Computed values

1. AsGa, +2.4% biaxial strain in the (001) plane: DFT (PBE) volume 25 Å³/atom; vs experimental value: unstrained AsGa (F-43m): volume 22.59 Å³/atom (diffraction)
2. orthorhombic FeS2, +3% uniaxial strain along [001]: DFT (LDA) volume 13 Å³/atom; vs experimental value: unstrained FeS2 (Pnnm): volume 13.61 Å³/atom (diffraction)
3. epsilon-FeSi (space group P2_13), at 12 GPa: DFT (PBEsol) volume 10 Å³/atom
4. rutile F2Mg (space group P4_2/mnm): DFT (PBEsol) volume 11 Å³/atom; vs experimental value: volume 10.87 Å³/atom (diffraction)
5. O3-NaO2Rh: PET-OMAD-S (machine-learned potential) volume 11 Å³/atom; vs experimental value: volume 10.75 Å³/atom (diffraction)
6. kotulskite (PdTe): DFT (r2SCAN) volume 22 Å³/atom; vs experimental value: volume 21.17 Å³/atom (diffraction)
7. LiAg2Al (space group Fm-3m): DFT (LDA) volume 15 Å³/atom; vs experimental value: volume 15.74 Å³/atom (diffraction)
8. beta-CSi, +2.4% uniaxial strain along [110]: GFN1-xTB (tight binding) volume 11 Å³/atom; vs experimental value: unstrained CSi (F-43m): volume 10.35 Å³/atom (diffraction)
9. MoP (space group P-6m2), at 8 GPa: DFT (PBEsol) volume 14 Å³/atom; vs experimental value: MoP (P-6m2) at ambient pressure: volume 14.35 Å³/atom (diffraction)
10. rock-salt ZrN (space group Fm-3m): DFT (PBEsol) volume 12 Å³/atom; vs experimental value: volume 11.99 Å³/atom (diffraction)
11. As2Be2Ca (space group P-3m1): DFT (PBEsol) volume 17 Å³/atom
12. Cu2La (space group P6/mmm), at 2.5 GPa: DFT (LDA) volume 19 Å³/atom; vs experimental value: Cu2La (P6/mmm) at ambient pressure: volume 20.81 Å³/atom (diffraction)